Crystal & Space group & Case & Theory & Result & observed \\
\hline
BaO (barium monoxide) & P42/mmc & - & DD-r2SCANH with spin-orbit coupling & calculated band gap 3.74 eV & BaO (Fm-3m): band gap = 3.95 eV \\
LiFeAs (lithium iron arsenide) & P4/nmm & - & DFT (r2SCAN) & volume 15.7 Å³ per atom & volume = 14.94 Å³/atom (100 K, diffraction) \\
Cu2VS2 & P-3m1 & - & r2SCAN+rVV10 & density 5.46 g/cm³; energy above competing phases 183 meV/atom; cohesive energy 4.43 eV/atom & - \\
Y2CoVN4 & P21/m & - & DFT (r2SCAN) & volume 14.1 Å³ per atom & - \\
SnGeO4 & Cmcm & - & r2SCAN+rVV10 & density 5.80 g/cm³; cohesive energy 4.94 eV/atom & - \\
ZrSnSiO6 & P-31c & - & r2SCAN+rVV10 & formation energy -2.73 eV per atom & - \\
TiWF6 & P-1 & - & r2SCAN+U & bulk modulus 23 GPa & - \\
Li2Y2FeS5 & Cm & - & DFT (r2SCAN) & density 3.35 g/cm³; energy above competing phases 24 meV/atom & - \\
ScCr2As3 & R3m & - & r2SCAN+rVV10 & volume 17.8 Å³ per atom & - \\
SiB2O5 & R32 & - & hybrid DFT (HSE06) & calculated band gap 7.78 eV & - \\
RuIrTaSe6 & Pmn21 & - & r2SCAN+rVV10 & calculated least direct gap 0.33 eV & - \\
Ni3SnO5 & Pca21 & - & r2SCAN+U+rVV10 & net magnetic moment 0.00 μB per atom & - \\
Mn & P4132 & - & DFT (r2SCAN) & density 6.39 g/cm³; energy above competing phases 21 meV/atom; cohesive energy 3.21 eV/atom; states at Fermi level 0.33 per eV per atom & density = 7.29 g/cm³ (β); Mn (I-43m): cohesive energy = 279 kJ/mol \\
Mn2CoGe & I-4m2 & (112) slab & DFT (r2SCAN) & surface energy 1.38 J/m² & - \\
Ni2RhIn3 & Cmmm & - & DFT (r2SCAN) & density 8.70 g/cm³; energy above competing phases 28 meV/atom; cohesive energy 3.95 eV/atom; states at Fermi level 0.43 per eV per atom & - \\
La4Co4Tl & Cmc21 & double counting: fixed, bands: r2scan, kelvin: 600 & r2SCAN+DMFT at 600 K with a fixed double counting & magnetic ions' share of the states at the poorer edge of the gap by DMFT, taken as 0 if there is no gap or a wide band sets it 0.00 % & - \\